First-principles data

BaCa₂Zn₂Ga₂ (R3̄m)
functional: PET-OMat-S (machine-learned potential)
average volume per atom: 27.4 Å³/atom

ZrTaSnS₆ (Cm)
functional: rev-vdW-DF2
average volume per atom: 21.8 Å³/atom

Ag₂SiSeTe₂ (Cmc2₁), biaxially strained by -0.8% in the (100) plane
functional: DFT-r2SCAN
average volume per atom: 28.2 Å³/atom

RbLiAuBr₄ (Pmmm)
functional: DFT-r2SCAN
average volume per atom: 31.7 Å³/atom

RuPtPdNi₅ (P4/mmm)
functional: PET-OMat-S (machine-learned potential)
average volume per atom: 12.4 Å³/atom

Hg₃Bi₂S₂Cl₈ (C2/m)
functional: rev-vdW-DF2
average volume per atom: 27.0 Å³/atom
experimental value: volume 26.40 Å³/atom (293 K, diffraction)

La5PSb4 (I4/mmm), +2.4% biaxial strain in the (001) plane
functional: DFT-r2SCAN
average volume per atom: 35.3 Å³/atom

C₄HClN₂S₂ (P2₁/c), P = 1 GPa
functional: rVV10
average volume per atom: 14.9 Å³/atom
experimental value: C4HClN2S2 (P21/c) at ambient pressure: volume 16.40 Å³/atom (100 K, diffraction)

CoInAl2 (Cmcm)
functional: DFT-r2SCAN
average volume per atom: 15.9 Å³/atom

Hf₄Ru₅Zn (P4/mmm)
functional: DFT-PBEsol
average volume per atom: 15.9 Å³/atom

LuMn₂Sn₂ (I4/mmm), biaxially strained by -4.5% in the (100) plane
functional: MACE-MPA-0 (machine-learned potential)
remark: not the ground state
average volume per atom: 19.8 Å³/atom

delta′-Ti₂N
functional: DFT-r2SCAN
average volume per atom: 12.6 Å³/atom
experimental value: volume 12.58 Å³/atom (diffraction)

BaSrRhGe (R3m)
functional: SG4
average volume per atom: 34.0 Å³/atom

ScPt₂Sn (Cmcm)
functional: DFT-HSE06
average volume per atom: 18.5 Å³/atom
experimental value: ScPt2Sn (Fm-3m): volume 17.28 Å³/atom (diffraction)

Rb₃TcH₆ (Fm3̄m)
functional: DFT-PBEsol
average volume per atom: 17.0 Å³/atom

wurtzite InP, biaxially strained by -2.4% in the (101̄0) plane
functional: Vashishta (force field)
average volume per atom: 25.1 Å³/atom
experimental value: unstrained InP (F-43m): volume 25.27 Å³/atom (diffraction)

TiF₃ (Pm3̄m)
functional: DFT-r2SCAN
average volume per atom: 15.0 Å³/atom
experimental value: TiF3 (R-3c): volume 14.53 Å³/atom (diffraction)

Rb2AgF5 (P4/mmm), -1% uniaxial strain along [100]
functional: DFT (LDA)
average volume per atom: 16.8 Å³/atom

Sr₂GeO₂S₂ (C2/m)
functional: DFT-PBEsol
average volume per atom: 18.1 Å³/atom

C₆H₈N₈Se₈ (C2/m), P = 3 GPa
functional: rVV10
average volume per atom: 12.6 Å³/atom

MnPtCoSn (F4̄3m)
functional: MACE-MPA-0 (machine-learned potential)
average volume per atom: 15.3 Å³/atom

CaPdSb (P6₃/mmc)
functional: PET-OMat-S (machine-learned potential)
average volume per atom: 24.9 Å³/atom

YPd₂Zn (Pmma)
functional: DFT-PBEsol
average volume per atom: 18.3 Å³/atom

fcc Ar
functional: r²SCAN+D3(BJ)
average volume per atom: 37.1 Å³/atom

Sn₃CuPd₂ (R3̄c)
functional: WC
average volume per atom: 19.7 Å³/atom

Ta₂NbW₂Si₄ (C2/m)
functional: DFT-r2SCAN
average volume per atom: 15.7 Å³/atom

MgSn₂Se₃ (C2/m), Immm-ordered
functional: DFT-PBEsol
average volume per atom: 24.7 Å³/atom

LaYTa2O8 (C2)
functional: DFT-r2SCAN
average volume per atom: 13.1 Å³/atom

Au₄CuBi₄ (I4̄2m), P = 4 GPa
functional: PET-OMat-S (machine-learned potential)
average volume per atom: 23.6 Å³/atom

Ga₆NP₄As (P3m1), P = 7.5 GPa
functional: DFT-PBEsol
average volume per atom: 17.7 Å³/atom

ordered WS₁.₅Se₀.₅ (R3m), R3m-ordered, unlike-pair fraction 5%
functional: r²SCAN+D3(BJ)
average volume per atom: 18.6 Å³/atom

Hf3B2N (P-3m1), +2.4% uniaxial strain along [0001]
functional: DFT-HSE06
average volume per atom: 13.3 Å³/atom